PBEsol gives Co3FeCa2Si2P2 in C2 a lowest Γ-point phonon frequency excluding acoustic modes (imaginary reported as negative) of 169.1 cm⁻¹.
PBEsol predicts that ordered Mg0.75Cd0.125Zn0.125 in I4/mmm has a calculated band gap of 0.0 eV.
r²SCAN gives AlSr2O3H in I4mm ((110)-plane biaxial strain: +3%, cell clamped out of plane) (remark: doubtful: two programs disagree under PBEsol) an E_strained − E_unstrained of 16.84 meV atom⁻¹.
LDA (VWN) gives InGeS in P4/nmm (fixed YGeS cell) a near-Fermi-level density of states (DOS, window half-width ≈ 0.2 eV) of 0.363 states/eV per atom.
SevenNet-l3i5 (machine-learned potential) gives WTa2Ti in P4/mmm a single-crystal elastic constant C44 of 32.44 GPa, a ν (Hill average) of 0.409, a longitudinal wave velocity of the polycrystalline aggregate of 3.996 km s⁻¹, a speed of sound (shear waves, polycrystal) of 1.565 km s⁻¹ and a θ_D from the mean sound velocity of 204.4 K.
PBEsol predicts that Au4Ag4Ge in I4/mmm has a mean atomic volume of 17 A^3/atom.
PBEsol gives TiSiO4 in I-4 (-1.5% biaxial strain parallel to (001)) (remark: doubtful: the cell's symmetry or starting geometry may have kept it from a lower structure) a mean atomic volume of 20 A^3/atom.
r²SCAN predicts that Lu2SbTe in P4/mmm has a near-Fermi-level density of states (DOS, window half-width ≈ 0.2 eV) of 0.349 states/eV per atom, an average electron speed at the Fermi level of 7.682 10⁵ m/s, an arithmetic mean of the Voigt and Reuss shear moduli of 40.14 GPa, a Young's modulus (Voigt–Reuss–Hill average) of 100.8 GPa, a single-crystal elastic constant C11 of 117.0 GPa and a single-crystal elastic constant C12 of 70.11 GPa.
BEEF-vdW predicts that Zn2SnPbTe4 in I-4 has a hole conductivity effective mass (directional harmonic mean) of 0.675 m₀.
rev-vdW-DF2 gives TaFeTe3 in P21/m a near-Fermi-level density of states (DOS, window half-width ≈ 0.4 eV) of 0.614 states/eV per atom, a spin polarization P close to the Fermi level of -8.45 % and a largest local magnetic moment (spin contribution) of 2.119 Bohr magnetons.
PBEsol+D3 predicts that BiMgCaCl in R-3m has a bulk modulus B_0 of 44 GPa.
PBEsol gives zinc-blende CdS in F-43m (+0.5% biaxial strain in the (110) plane) an E_strained − E_unstrained of 0.243 meV atom⁻¹ and an average in-plane stress (tensile positive) of 0.454 GPa.
HSE06+D3 predicts that BI3 in P63/m (at 4 gigapascals) has a calculated band gap of 3.1 eV.
HISS gives CrS2 in Pa-3 (remark: doubtful) a calculated band gap of 0.4 eV.
HSE06 predicts that RuHf2Si2 in Immm has a near-Fermi-level density of states (DOS, window half-width ≈ 0.2 eV) of 0.393 states/eV per atom, an arithmetic mean of the Voigt and Reuss shear moduli of 112.6 GPa, a Young's modulus (Voigt–Reuss–Hill average) of 282.8 GPa, a ν (Hill average) of 0.256, a longitudinal wave velocity of the polycrystalline aggregate of 5.705 km s⁻¹ and a speed of sound (shear waves, polycrystal) of 3.268 km s⁻¹.
DD-r2SCANH predicts that ZrSrSO6 in P312 (+3.6% shear, axes [11-20] and [0001]) has a calculated band gap of 5.4 eV.
mBEEF predicts that KFrBrCl in P2/m has an effective mass of electrons of 0.42 m₀.
HSE12s+SOC predicts that TaMoCo6 in P4/mmm has a near-Fermi-level density of states (DOS, window half-width ≈ 0.2 eV) of 0.328 states/eV per atom.
PET-OMat-S (machine-learned potential) gives FeTaO4 in I-4m2 (-2.4% biaxial strain in the (001) plane) a mean atomic volume of 13 A^3/atom.
MACE-MPA-0 (machine-learned potential) predicts that CuLi3 in Fm-3m has an arithmetic mean of the Voigt and Reuss shear moduli of 6.44 GPa, a Young's modulus (Voigt–Reuss–Hill average) of 17.64 GPa, a single-crystal elastic constant C11 of 23.17 GPa, a single-crystal elastic constant C12 of 22.38 GPa, a single-crystal elastic constant C44 of 19.60 GPa and a ν (Hill average) of 0.370.
EAM (force field) predicts that Ta3Pd2 in I4/mmm (-1% biaxial strain in the (001) plane) (remark: without LO-TO splitting) has an ω_max(Γ) of 164 cm⁻¹.
rVV10 gives AgCu3Tl4S4 in I-42m a mean atomic volume of 22 A^3/atom.
PET-MAD-S 1.6 (machine-learned potential) predicts that Ga4AlBP6 in P3m1 has a formation energy per atom of -0.4 eV atom⁻¹.
LDA gives ordered Sn0.25Ge0.375Si0.375 in Cm a calculated band gap of 0.3 eV.
HSE06 predicts that MgSc2Zn in Cmmm has a mean atomic volume of 21 A^3/atom.
PBEsol predicts that FeSi-type RuSi (+0.75% biaxial strain parallel to (001)) has a calculated band gap of 0.2 eV. Measurements on unstrained RuSi (P213) find a band gap of 0.26 eV (electrical transport).
LDA predicts that CrSi2-type TaGe2 has a mean atomic volume of 16 A^3/atom. Measurements on TaGe2 (P6222) find a volume of 15.79 Å³/atom (diffraction).
M08-HX gives ZrAg3NaSe4 in P-43m (+1% biaxial strain parallel to (111)) a calculated direct band gap of 4.929 eV.
rVV10 predicts that PtPdTe3S in P3m1 has a lowest Γ-point phonon frequency excluding acoustic modes (imaginary reported as negative) of 36.84 cm⁻¹.
PBEsol predicts that ZnAu2Cl4 in I-42m has a lowest Γ-point phonon frequency excluding acoustic modes (imaginary reported as negative) of -45.28 cm⁻¹.
rVV10 gives ordered PtS0.5Se1.5 in Cm (at 2 gigapascals) a mean atomic volume of 20 A^3/atom.
MACE-MPA-0+D3(BJ) (machine-learned potential) predicts that SrPbTeO6 in P312 (+4.5% shear strain between [0001] and [11-20]) has an E_strained − E_unstrained of 3.101 meV atom⁻¹ and a τ of 1.374 GPa.